Formula	Space group	System	Theory	Remark	Result	observed
beta-PtAl	-	-	r2SCAN meta-GGA	-	cell parameter a 3.066 angstrom; mass density 12.79 g/cm^3; mean NN distance 2.655 angstrom; mean interatomic distance between aluminum and its 8 nearest neighbouring atoms 2.655 angstrom	PtAl (P213): density 12.8 g/cm³ (X-ray)
SrAgSi3	I4mm	-	r2SCAN meta-GGA	-	cell parameter a 4.386 angstrom; lattice parameter c 10.25 angstrom; mass density 4.712 g/cm^3; mean NN distance 2.684 angstrom; shortest Ag nearest-neighbour distance 2.557 angstrom; longest Ag bond length in the first coordination shell 2.569 angstrom	-
LiNbO3-type zinc metatitanate	-	+1.5% biaxial strain in the (0001) plane	r2SCAN meta-GGA	-	cell parameter a 5.159 angstrom; lattice parameter c 13.57 angstrom; mass density 5.135 g/cm^3; mean NN distance 1.899 angstrom; shortest Ti nearest-neighbour distance 1.866 angstrom; longest Ti bond length in the first coordination shell 1.866 angstrom	unstrained ZnTiO3 (R3c): a = 5.095, c = 13.718 Å (powder X-ray diffraction); unstrained ZnTiO3 (R-3): density 5.16 g/cm³
LiCl	P63mc	-	HSE06 hybrid DFT	-	cell parameter a 3.905 angstrom; lattice parameter c 6.231 angstrom; mass density 1.711 g/cm^3; mean NN distance 2.371 angstrom	LiCl (P63mc): a = 3.852, c = 6.118 Å (film, 223 K, powder X-ray diffraction); LiCl (cubic, Fm-3m): density 2.07 g/cm³ (298 K)
rhombohedral In7PAs6	R3m, no. 160	+2% uniaxial strain along [11-20]	r2SCAN meta-GGA	-	cell parameter a 4.298 angstrom; lattice parameter c 73.42 angstrom; mass density 5.375 g/cm^3; mean NN distance 2.626 angstrom; shortest In nearest-neighbour distance 2.565 angstrom; longest In bond length in the first coordination shell 2.653 angstrom	-
CrCo4	I4/m	-	r2SCAN meta-GGA	doubtful	cell parameter a 5.632 angstrom; lattice parameter c 3.521 angstrom; mass density 8.557 g/cm^3; mean NN distance 2.485 angstrom; mean interatomic distance between cobalt and its 12 nearest neighbouring atoms 2.507 angstrom	-
Ga2AlN3	P3m1	+1.5% uniaxial strain along [0001]	r2SCAN meta-GGA	-	cell parameter a 3.146 angstrom; lattice parameter c 7.843 angstrom; mass density 5.149 g/cm^3; mean NN distance 1.924 angstrom; shortest Ga nearest-neighbour distance 1.943 angstrom; longest Ga bond length in the first coordination shell 1.981 angstrom	-
trigonal YCu3P2	P-3m1, no. 164	-	r2SCAN meta-GGA	-	cell parameter a 3.953 angstrom; lattice parameter c 6.598 angstrom; mass density 6.350 g/cm^3; mean NN distance 2.457 angstrom	-
MoRh3Zn2	P4/mmm	-	r2SCAN meta-GGA	-	cell parameter a 2.846 angstrom; lattice parameter c 10.15 angstrom; mass density 10.81 g/cm^3; mean NN distance 2.610 angstrom	-
tetragonal ordered LiIn0.5Ga0.5Se2	I-4, no. 82	at 6 GPa	r2SCAN meta-GGA	-	cell parameter a 5.644 angstrom; lattice parameter c 11.01 angstrom; mass density 4.870 g/cm^3; mean NN distance 2.396 angstrom; shortest In nearest-neighbour distance 2.542 angstrom; longest In bond length in the first coordination shell 2.542 angstrom	-
monoclinic YMoN3	P21/m, no. 11	-	HSE06 hybrid DFT	-	cell parameter a 5.544 angstrom; b lattice parameter 3.654 angstrom; lattice parameter c 7.976 angstrom; mass density 4.955 g/cm^3; mean NN distance 1.929 angstrom; β (conventional cell) 109.8 deg	-
triclinic SbI3Br2Cl6	P-1, no. 2	at 6 GPa	r2SCAN+D3(BJ)	-	cell parameter a 6.610 angstrom; b lattice parameter 6.486 angstrom; lattice parameter c 7.303 angstrom; mass density 4.774 g/cm^3; mean NN distance 2.450 angstrom; shortest Br nearest-neighbour distance 2.478 angstrom	-
Ti2HgCl4	C2/m	-	r2SCAN+D3(BJ)	-	cell parameter a 18.20 angstrom; b lattice parameter 3.212 angstrom; lattice parameter c 5.831 angstrom; mass density 4.272 g/cm^3; mean NN distance 2.556 angstrom; β (conventional cell) 92.49 deg	-
orthorhombic GaAl2N3	Immm, no. 71	-2.4% uniaxial strain along [010]	r2SCAN meta-GGA	-	cell parameter a 2.922 angstrom; b lattice parameter 4.003 angstrom; lattice parameter c 8.774 angstrom; mass density 5.362 g/cm^3; mean NN distance 2.002 angstrom; shortest Al nearest-neighbour distance 2.002 angstrom	-
Co2Sn3Pb	Fmm2	at 8 GPa	r2SCAN meta-GGA	-	cell parameter a 5.370 angstrom; b lattice parameter 8.888 angstrom; lattice parameter c 8.803 angstrom; mass density 10.77 g/cm^3; mean NN distance 2.671 angstrom; shortest Pb nearest-neighbour distance 2.720 angstrom	-
rhombohedral ordered In0.4Al0.6N	R-3m, no. 166	at 7.5 GPa	r2SCAN meta-GGA	-	cell parameter a 3.000 angstrom; lattice parameter c 37.31 angstrom; mass density 6.520 g/cm^3; mean NN distance 2.092 angstrom; shortest N nearest-neighbour distance 2.048 angstrom; longest N bond length in the first coordination shell 2.255 angstrom	-
tetragonal Mg6InSn	P4/mmm, no. 123	-	r2SCAN meta-GGA	-	cell parameter a 4.450 angstrom; lattice parameter c 8.957 angstrom; mass density 3.552 g/cm^3; mean NN distance 3.146 angstrom	-
orthorhombic Rb2TlI3	Immm, no. 71	+1.5% biaxial strain in the (001) plane	HSE06 hybrid DFT	-	cell parameter a 5.263 angstrom; b lattice parameter 7.437 angstrom; lattice parameter c 15.37 angstrom; mass density 4.174 g/cm^3; mean NN distance 3.640 angstrom; shortest Tl nearest-neighbour distance 3.601 angstrom	-
orthorhombic BaAgGa3	Fmm2, no. 42	-	r2SCAN meta-GGA	-	cell parameter a 6.360 angstrom; b lattice parameter 6.379 angstrom; lattice parameter c 11.32 angstrom; mass density 6.574 g/cm^3; mean NN distance 2.834 angstrom; mean interatomic distance between barium and its 16 nearest neighbouring atoms 3.541 angstrom	-
rhombohedral barium fluosilicate	R-3m, no. 166	+3% uniaxial strain along [0001]	HSE06 hybrid DFT	-	cell parameter a 7.205 angstrom; lattice parameter c 7.226 angstrom; mass density 4.284 g/cm^3; mean NN distance 1.832 angstrom; shortest Ba nearest-neighbour distance 2.801 angstrom; longest Ba bond length in the first coordination shell 2.949 angstrom	unstrained BaSiF6 (R-3m): density 4.279 g/cm³ (288 K); unstrained BaSiF6 (TlSbF6 type, R-3m): a = 7.18, c = 7.01 Å
cubic titanium disulphide	-	-	r2SCAN meta-GGA	-	cell parameter a 9.809 angstrom; mass density 3.152 g/cm^3; mean NN distance 2.428 angstrom; mean interatomic distance between titanium and its 6 nearest neighbouring atoms 2.428 angstrom	TiS2 (P-3m1): density 3.22 g/cm³ (293 K)
monoclinic ScBrI2	C2/m, no. 12	at 3 GPa	HSE06+D3	-	cell parameter a 12.29 angstrom; b lattice parameter 5.636 angstrom; lattice parameter c 7.741 angstrom; mass density 4.996 g/cm^3; mean NN distance 2.723 angstrom; shortest Sc nearest-neighbour distance 2.621 angstrom	-
tetragonal Cd4SnSe5	I4/mmm, no. 139	-1% uniaxial strain along [110]	r2SCAN meta-GGA	-	cell parameter a 4.052 angstrom; lattice parameter c 28.81 angstrom; mass density 6.763 g/cm^3; mean NN distance 2.829 angstrom; shortest Sn nearest-neighbour distance 2.846 angstrom; longest Sn bond length in the first coordination shell 2.941 angstrom	-
InAs	P42/mnm	-	r2SCAN meta-GGA	-	cell parameter a 7.452 angstrom; lattice parameter c 4.329 angstrom; mass density 5.243 g/cm^3; mean NN distance 2.627 angstrom; mean interatomic distance between indium and its 4 nearest neighbouring atoms 2.650 angstrom	InAs (zincblende, F-43m): density 5.667 g/cm³